Computed values

Q: What does rVV10 give for cristobalite-type BPO4 (I-4) (at 4 GPa)?
A: The atomic volume is 10 Å3/atom.
In experiments on BPO4 (I-4) at ambient pressure, the volume is 10.38 Å³/atom (diffraction).

Task: estimate the DFT-PBEsol result for SrI₂ (Fm3̄m, No. 225) (remark: without LO-TO splitting).
Answer: top zone-centre optical mode 89 cm^-1

Q: What does DFT-PBEsol give for Ru₂Al₃ (I4/mmm, No. 139)?
A: The unscreened plasma energy averaged over polarisation directions is 4.305 eV, the basal-plane Drude plasma energy ħω_p is 4.838 eV, the Drude ħω_p (c-axis component) is 2.965 eV, the ρ0λ averaged over transport directions is 16.81 10⁻¹⁶ Ω m², the ab-plane ρ × λ is 13.68 10⁻¹⁶ Ω m² and the (ρλ)_c is 31.02 10⁻¹⁶ Ω m².

Q: What does DFT-PBEsol give for diamond (C) ((001) plane strained biaxially by -1.6%)?
A: The calculated bandgap energy is 3.8 eV.
When unstrained C (diamond, Fd-3m) is measured, the band gap is 5.4 eV (0 K).

Q: What does DFT-PBEsol give for AlBAs2 (R3m) (at 5 GPa)?
A: The atomic volume is 17 Å3/atom.

Q: What does MS2 give for rock-salt SrSe (Fm3̄m, No. 225) (+1.5% [001] uniaxial strain, lateral dimensions fixed)?
A: The hole effective mass (harmonic mean over directions) is 0.490 mₑ, the energy relative to the unstrained structure is 1.694 meV/atom and the longitudinal stress in uniaxial tension (+) or compression (−) is 1.436 GPa.

Q: What does DFT-PBEsol give for BaRh₂P₂ (I4/mmm, No. 139)?
A: The atomic volume is 19 Å3/atom.

Task: estimate the GFN1-xTB (tight binding) result for zinc-blende BP (F4̄3m, No. 216) ((001) plane strained biaxially by +2.4%).
Answer: atomic volume 12 Å3/atom
As measured, unstrained BP (F-43m) has a volume of 11.77 Å³/atom (diffraction).

Task: estimate the DFT-r2SCAN result for face-centered cubic Li.
Answer: e-ph coupling constant 0.370 and 300 K electron mean free path 11.90 nm
In the lab, Li (phase not stated) shows an electron–phonon coupling constant of 0.45 (point-contact (transport-like) lambda, free-electron model, point-contact spectroscopy).

Task: estimate the DFT-PBEsol result for rhombohedral KNbO3 (R3m) (-1.5% biaxial strain in the (0001) plane).
Answer: a-axis length 5.572 Å, lattice parameter c 7.015 Å, calculated density 4.754 g/cm³, mean distance to the closest neighbouring atom 2.074 Å, shortest O–neighbor distance in the first coordination shell 1.903 Å and longest O bond length in the first coordination shell 2.083 Å
In the lab, unstrained KNbO3 (perovskite type) shows a density of 4.62 g/cm³ (X-ray cell volume).

Task: estimate the DFT-PBEsol result for rutile SnO₂ (P4₂/mnm, No. 136) ((001) plane strained biaxially by -1%).
Answer: calculated minimum direct band gap 1.008 eV
Experimentally, SnO2 (P42/mnm) has a band gap of 3.7 eV (n-type).

Q: What does rev-vdW-DF2 give for BN (Fmm2, No. 42) ((010) plane strained biaxially by +1%)?
A: The shear modulus (VRH average) is 88.65 GPa, the polycrystalline Young's modulus (Hill) is 215.0 GPa, the energy relative to the unstrained structure is 5.762 meV/atom, the mean biaxial stress (tension positive) is 10.19 GPa and the Poisson's ratio νH in the Hill approximation is 0.212.
In the lab, BN (F-43m) shows a Poisson's ratio of 0.12 (single crystal, dense-aggregate value from single-crystal elastic constants). In the lab, unstrained BN (cubic, F-43m) shows a shear modulus of 405 GPa (polycrystal, 298 K). In the lab, unstrained BN (hexagonal, P63/mmc) shows a Young's modulus of 35 GPa (ceramic, hot-pressed, perpendicular to pressing direction).